DFT results

PBE+D3(BJ) gives MgTeO [R3] an average volume per atom of 16.8 Å³/atom.
optB88-vdW gives Sc2V2PtCu [P4/mmm] a DOS within ~0.2 eV of E_F of 0.954 states/eV per atom.
PET-OMAD-S (machine-learned potential) predicts that ordered Mg0.5Zn0.5O [R-3m] has an arithmetic mean of the Voigt and Reuss shear moduli of 87.15 GPa, a polycrystalline Young's modulus (Hill) of 224.2 GPa, an energy relative to the P-4m2 phase of -14.69 meV atom⁻¹, an isotropic Poisson ratio (VRH) of 0.286, a longitudinal wave speed c_L in a polycrystal of 7.412 km s⁻¹ and a polycrystalline shear wave velocity of 4.056 km s⁻¹.
LDA gives PbSn4Te5 [I4/mmm] (biaxially strained by +2% in the (100) plane) an average volume per atom of 32.1 Å³/atom.
GGA-PBE predicts that Zn3Se2Te [Imm2] has a calculated energy band gap of 0.93 eV.
LDA predicts that AlBNSb [P-6m2] has a B_0 of 72 GPa.
GGA-PBEsol predicts that Mg2HgZnO4 [P4/mmm] (biaxially strained by +1% in the (100) plane) has an average volume per atom of 11.2 Å³/atom.
EAM (force field) gives Fe3CoPtNi [P3m1] (biaxially strained by -1.5% in the (0001) plane) an E_strain of 6.957 meV atom⁻¹ and a mean in-plane stress σ_∥ (positive = tensile) of -6.603 GPa.
LDA gives w-BN [P6_3mc] (under uniaxial strain of +1% in the [1-100] direction) a softest optical mode frequency at q = 0 (negative if unstable) of 473.5 cm-1 and a direction-averaged optical dielectric constant of 4.578. In the lab, unstrained BN (F-43m) shows an electronic permittivity of 4.46.
GGA-PBEsol predicts that a sheet of HfNbSeSTe2 (uniaxial strain ε_yy = +1.2%, y in-plane and ⊥ shortest lattice vector) has a lateral strain ε_lat (in-plane) of -0.371 %.
WC predicts that Na2PdC2 [P-3m1] (biaxially strained by -1.2% in the (0001) plane) has an E_strain of 1.222 meV atom⁻¹ and a mean in-plane stress σ_∥ (positive = tensile) of -0.943 GPa.
GGA-PBE predicts that zinc-blende AlAs [F-43m] (+1% biaxial strain in the (001) plane, other dimensions held) has a nearest-neighbor distance averaged over all atoms of 2.499 Å, a min. As–1NN distance of 2.499 Å and a maximum first-shell As–neighbour separation r_max of 2.499 Å.